SevenNet-l3i5 (machine-learned potential) run on Cr5Cu (space group P4/mmm) finished: elastic stiffness constant C44 = 73.00 GPa, ν (Hill average) = 0.370, longitudinal sound speed in the polycrystalline material = 5.936 km/s, S-wave velocity of the polycrystalline material = 2.696 km/s, Debye temperature from elastic constants = 397.4 K
GFN1-xTB (tight binding) run on Pb₄ZnSe₂Te₃ (space group I4mm, tetragonal) finished: volume per atom = 28.0 Å3/atom
SCAN run on Mo-Ir-Co compound Mo₂IrCo₅ (space group Amm2, orthorhombic) finished: net magnetization = 0.49 μB/atom
GW (G₀W₀@HSE06) run on CdAuF₅ (cadmium gold fluoride) (space group P-1, triclinic), -1.5% biaxial strain in the (001) plane finished: calculated lowest direct bandgap = 7.124 eV
HSE run on In₂Ga₃Al₃Sb₈ (indium gallium aluminum antimonide) (space group P3m1, trigonal) finished: density = 5.075 g/cc, mean nearest-neighbour distance = 2.688 angstrom, a = 4.406 angstrom, c = 29.07 angstrom, average distance from the Sb site to its 4 nearest neighbors = 2.708 angstrom
GGA-PBEsol run on Ir2Ni2Ge3Si (space group Pm) finished: volume per atom = 14.2 Å3/atom
r²SCAN run on Zr-Co-Ga compound Zr₃Co₂Ga₃ (space group P-62m, hexagonal), +4.5% shear strain between [1-100] and [0001] finished: calculated VBM–CBM gap = 0.00 eV
LDA run on Ti-Ru-Au compound Ti₄RuAu (space group P4/mmm, tetragonal) finished: volume per atom = 15.2 Å3/atom
GFN1-xTB (tight binding) run on Nb2Se (space group P4/nmm), -2% biaxial strain in the (001) plane (remark: doubtful: it relaxed to a cell whose proportions differ from the given one's by over 8%) finished: volume per atom = 17.0 Å3/atom [expt.: unstrained Nb2Se (C2/m): volume 18.51 Å³/atom (diffraction)]
rSCAN run on Mg₂CdZnS₄ (magnesium cadmium zinc sulfide) (space group Cm, monoclinic) finished: harmonic average of the effective mass of holes over crystal directions = 0.534 m_0
LAK run on GePbC (space group I-4m2, tetragonal) (remark: doubtful: it includes the strain energy of another functional's geometry) finished: formation energy per atom = 0.98 eV/atom
LDA run on Co₃Ge₂S₂ (space group R-3m, rhombohedral) finished: volume per atom = 12.9 Å3/atom